Calculated properties

1. SnGe3S2Se2 [Pm]: rVV10 formation energy per atom -0.39 eV per atom
2. Ca3Rh4Sn13 [Pm-3n]: DFT-PBEsol N(E) within ~0.4 eV of EF 0.412 states/eV per atom
3. orthorhombic nickel germanide [Pnma], (010) face, 3.4 Å film: DFT-PBEsol electron work function 4.86 eV
4. Al3PSb2 [Cm]: DFT-PBEsol unit-cell edge length a 7.239 Å, unit-cell edge length b 12.57 Å, unit cell dimension c 4.183 Å
5. GeSi7 [P-43m], Ge_Si (q = 0) center (next to 1 Ge and 3 Si), 32-atom cell: HSE06@PBE calculated maximum gap around the Fermi energy 0.953 eV, calculated HOMO-LUMO energy gap ΔEHL 0.953 eV
6. hcp indium [P63/mmc], (0001) face, 13.2 Å film: DFT (LDA) N(E) within ~0.2 eV of EF 0.487 states/eV per atom
7. CHfNTi [R3m], (11-20) face, 6.3 Å film: DFT-PBE (remark: doubtful: it includes the strain energy of another functional's geometry) specific surface energy 3.19 J/m2
8. C3Nb2Ta [P2/m]: DFT-r2SCAN N(E) within ~0.4 eV of EF 0.331 states/eV per atom
9. 2H-molybdenum ditelluride [P63/mmc], two-dimensional (2D) nanosheet, 1 layer: LDA (VWN) calculated Eg (direct) 1.129 eV; vs experiment: bulk MoTe2 (P63/mmc): smallest direct gap = 1.06 eV (spectroscopic ellipsometry)
10. PbSnSTe [R3m], (11-20) surface, 8.6 Å film: DFT-HSE06 calculated Eg (direct) 1.424 eV
11. AgAu4 [Immm], (001) face, 22.1 Å film: PBE+D3(BJ) electron work function 4.93 eV
12. BaF2I2Sr [P21/m], (010) face, 4.6 Å film: DFT-PBEsol mean nearest-neighbor separation 2.628 Å, slab thickness between the outermost nuclei 2.836 Å, separation of the closest pair of atoms 2.252 Å
13. CCr2NNb2 [P21/m]: DFT-PBEsol unit-cell edge length a 6.083 Å, unit-cell edge length b 3.035 Å, unit cell dimension c 7.219 Å, ρ_calc 7.869 g/cm3, mean nearest-neighbor separation 2.041 Å, β (conventional cell) 90.03 deg
14. CaBe2Ge2 [P4/nmm]: WC N(E) within ~0.2 eV of EF 0.160 states/eV per atom
15. magnesium tantalate [P42/mnm], (001) face, 9.2 Å film: DFT-PBEsol ionization potential (IP) 7.56 eV
16. Al3Ga2N6Sc [Cm], Vac_N (q = 0) center (site 2 of 6), 36-atom cell: r²SCAN+rVV10 (remark: doubtful) cell spin magnetic moment 0.980 μB
17. GeO4Si [C2221], (110) face, 15.0 Å film: WC conduction band minimum below the vacuum level 4.35 eV
18. B2NbTi [Amm2]: DFT-PBEsol N(E) within ~0.2 eV of EF 0.404 states/eV per atom, ⟨vF⟩ 4.367 10⁵ m/s
19. WMo2 [I4/mmm], (001) surface, 9.4 Å film: DFT (LDA) (remark: doubtful: it includes the strain energy of another functional's geometry) specific surface energy 3.64 J/m2
20. O8ScTa2Y [P2]: MACE-MPA-0 (machine-learned potential) V/N 12.6 Å^3/atom
21. Hf3Nb2CN4 [R-3m], neutral Nb vacancy, 40-atom cell: DFT-PBEsol N(E) within ~0.4 eV of EF 0.291 states/eV per atom
22. Cd2S3Se2Zn3 [R3m]: Stillinger-Weber (force field) V/N 22.9 Å^3/atom
23. GeN8Si3Zn4 [P1]: DFT-PBEsol electron effective mass 0.30 m₀
24. ScAlN2 [R-3m], (11-20) surface, 7.6 Å film: WC conduction band minimum below the vacuum level 2.90 eV
25. CdMg2O5Zn2 [R3m]: DFT-PBE unit-cell edge length a 3.320 Å, unit cell dimension c 41.32 Å
26. Hf2S5Se3Sn2 [Cm]: DFT-PBE (remark: doubtful: it includes the strain energy of another functional's geometry) formation energy per atom -0.88 eV per atom
27. BaCaLi2Zn2 [Amm2]: DFT-PBE ρ_calc 3.512 g/cm3, mean nearest-neighbor separation 3.026 Å, unit-cell edge length a 9.547 Å, unit-cell edge length b 6.075 Å, unit cell dimension c 10.50 Å, average distance from Li to its 12 nearest neighbors 3.261 Å
28. Hf3Re6V2Zr [P3m1]: DFT-PBE N(E) within ~0.4 eV of EF 0.767 states/eV per atom, formation energy referenced to the P63/mmc phases of Hf2VRe3 and Zr2VRe3 -0.087 meV/atom
29. 2H-SiC [P63mc], neutral Si-on-C antisite, under -0.75% of biaxial strain in the (0001) plane, 36-atom cell: HSE06@PBE calculated maximum gap around the Fermi energy 2.279 eV, calculated HOMO-LUMO energy gap ΔEHL 2.279 eV; vs experiment: undoped SiC (2H, P63mc): band gap = 3.2 eV
30. GeN4Si2 [Cc], Si_i (q = 0) center, 28-atom cell, from the pure elements: RPBE (remark: doubtful: it includes the strain energy of another functional's geometry) formation energy E_f 7.58 eV
31. Ta3NbN4 [C2]: DFT-PBE bulk modulus 330 GPa
32. beta-MgPd3 [Pm-3m], (111) face, 9.0 Å film: DFT-PBE electron work function 4.48 eV